First-principles data

crystal  space group  system  functional  remark  volume per atom [Å3/atom]  lab value
Ba3MgTa2O9  P-3m1  at 3 GPa  HSE06 hybrid DFT  -  13.4  Ba3MgTa2O9 (P-3m1) at ambient pressure: volume 13.65 Å³/atom (diffraction)
CrRhPd6  P4/mmm  -2% biaxial strain in the (110) plane  MACE-MPA-0 (machine-learned potential)  -  14.9  -
Ti2Bi  I4/mmm  pressurized to 6 GPa  r2SCAN meta-GGA  -  19.2  -
PdAgZnAl  P42/mmc  -  DFT (PBEsol)  -  14.6  -
C7H7ClO4  P-1  +4.5% equibiaxial strain in (010)  rVV10  -  10.5  unstrained C7H7ClO4 (P-1): volume 10.36 Å³/atom (120 K, diffraction)
LaPt2As  I-42d  -  OFR2  -  24.1  -
ordered Mg0.5Cd0.5Se  C2/m  -  DFT-LDA  -  21.1  -
Ta2NbWSe8  Pmm2  -  rev-vdW-DF2  -  21.8  -
LaIrPd  Imma  +4.5% equibiaxial strain in (001)  CHGNet 0.3.0 (machine-learned potential)  -  20.3  -
Sr2Ir4InGe3  P-4m2  -  r2SCAN meta-GGA  -  19.5  -
L10 FePt  P4/mmm  at 8 GPa  DFT (PBEsol)  -  13.0  FePt (P4/mmm) at ambient pressure: volume 13.80 Å³/atom (diffraction)
CeOF  P63/mmc  -  DFT (PBEsol)  -  13.0  -
ordered ZnS0.2Te0.8  I-4  -  DFT-LDA  -  24.8  -
ScTiSnN  P-6m2  -  r2SCAN meta-GGA  -  15.6  -
LaIr2Ga2  P4/nmm  -  DFT (PBEsol)  -  18.5  -
Bi2Ge2S7  C2/m  -  DFT (PBEsol)  -  25.6  -
BaAu5  P6/mmm  -  PET-OMat-S (machine-learned potential)  -  23.0  volume 21.23 Å³/atom (diffraction)
beta-brass (CuZn)  Pm-3m  -1.5% biaxial strain in the (111) plane  WC  -  12.1  unstrained CuZn (Pm-3m): volume 12.77 Å³/atom (diffraction)
Sc2FeVO6  R3  -  DFT (PBEsol)  doubtful  10.6  -
AgCuAuI2Br2  C2  -  PET-OMat-S (machine-learned potential)  doubtful: it relaxed to a cell whose proportions differ from the given one's by over 8%  32.5  -
InGa2Se4  P-42m  +2.4% biaxial strain in the (100) plane  r2SCAN meta-GGA  -  27.9  -
ordered Sc0.375Ga0.125Al0.5N  Cm  -2% equibiaxial strain in (010)  r2SCAN meta-GGA  -  11.7  -
La2Rh4CuBi3  P-4m2  -  DFT (PBEsol)  -  21.4  -
AlB3N3P  Amm2  -  DFT (PBEsol)  -  8.5  -
MoPt4  I4/m  +1.2% biaxial strain in the (001) plane  DFT (PBEsol)  -  15.1  -
CV2  Pbcn  ε_[100] = +1%, uniaxial  r2SCAN meta-GGA  -  10.9  unstrained CV2 (Pbcn): volume 10.99 Å³/atom (diffraction)
CeZnIn  P63/mmc  -  DFT (PBEsol)  -  22.4  -
YSc3Pd8Cu4  Immm  ε_[001] = -0.75%, uniaxial  r2SCAN meta-GGA  -  15.6  -
Co3CuAl4  Pmmm  -  r2SCAN meta-GGA  -  11.8  -
Y2WO6  C2/m  -  DFT (PBEsol)  -  12.9  Y2WO6 (P212121): volume 13.01 Å³/atom (diffraction)
Al6Se5S  P3m1  pressurized to 1.5 GPa  r2SCAN+D4  -  23.4  -
Ti6MnCo  I4/mmm  pressurized to 6 GPa  DFT (PBEsol)  -  14.0  -